First-principles data

crystal	space group	functional	remark	formation energy [eV/atom]	experimental value
Ba2Sc2AsP	Imma, No. 74	MS-B86bl	doubtful: it includes the strain energy of another functional's geometry	-0.98	-
CsBaP	P4/nmm	DFT-LDA	doubtful: it includes the strain energy of another functional's geometry	-0.69	-
Li2PbTe3	Imm2, No. 44	HSE	-	-0.58	-
Pb4S3Se	C2/m, No. 12	r²SCAN	-	-0.69	-
Ca5As8	C2/m, No. 12	r²SCAN	-	-1.00	-
In5NP4	Imm2	r²SCAN	-	-0.25	-
BeHg3Te4	P3m1, No. 156	r2SCAN+rVV10	doubtful: it includes the strain energy of another functional's geometry	-0.16	-
TaV3Nb2Ru2	Fmmm, No. 69	PET-OMAD-S (machine-learned potential)	-	-0.18	-
Nb3MoCN2	Imm2, No. 44	r2SCAN+SOC	-	-0.82	-
AgSn2	R-3m	r2SCAN-L	-	0.12	-
Ir2As2TeSe	P21	r²SCAN	-	-0.53	-
HfCuNiAl	P63mc, No. 186	HSE	-	-0.50	-
BaAuAl2Ge	I4mm	SevenNet-0 (machine-learned potential)	-	-0.58	-
wurtzite HgS	-	DFT-LDA	-	-0.28	HgS (phase not stated): formation enthalpy -58.2 kJ/mol, or -0.302 eV/atom (298 K)
Fr2PbCl4	I4/mmm, No. 139	rMS-RPBEl	-	-1.58	-
CrB-type SrSi	-	MS-B86bl	-	-0.43	formation enthalpy -103.4 kJ/mol (powder, 298 K, Knudsen effusion mass spectrometry and weight loss)
ZnAt2	I-42d	GGA-PBEsol	-	-0.56	-
MgPb2Zn2S5	R3m, No. 160	HSE	-	-0.74	-
Ru5CoAl6	P4/mmm, No. 123	r²SCAN	-	-0.68	-
Pb3CdTe2S2	Pmmm, No. 47	SevenNet-l3i5 (machine-learned potential)	-	-0.36	-
V4GaGe	P4/mmm	SCAN+rVV10	doubtful: it includes the strain energy of another functional's geometry	-0.35	-
SnHfSi2O7	C2	MACE-MPA-0 (machine-learned potential)	-	-2.85	-
KIBr	C2/m, No. 12	HSE	-	-1.28	-
InAl5N6	P31m	GGA-PBEsol	-	-1.25	-
RbHgP	P4/nmm	DFT-LDA	-	-0.24	-
InSiTe3	C2/m, No. 12	r2SCAN+rVV10	-	-0.29	-
LaCu2Sn3	P6/mmm	DFT-LDA	-	-0.17	-
Mo2AlC	R-3m, No. 166	r²SCAN	-	-0.12	-
Ge2HfO4	P42/mbc, No. 135	r2SCAN+rVV10	-	-2.26	-
YAgAu2	I4/mmm, No. 139	MACE-MPA-0 (machine-learned potential)	-	-0.61	-
WOCl3	Cmcm, No. 63	optPBE-vdW	-	-1.32	WOCl3 (phase not stated): formation enthalpy -694.1 kJ/mol (single crystal)
Sn5SSe2Te2	R3m, No. 160	GGA-PBEsol	-	-0.38	-